spherocobaltite (CoCO3) was studied in revPBE, where its bulk modulus equals 102 GPa. When it is measured, the bulk modulus is 125 GPa.
Within rev-vdW-DF2, MgCu2-type ZrV2 is found to have a volume of 16 Å³ per atom. As measured, it has a volume of 17.01 Å³/atom (diffraction).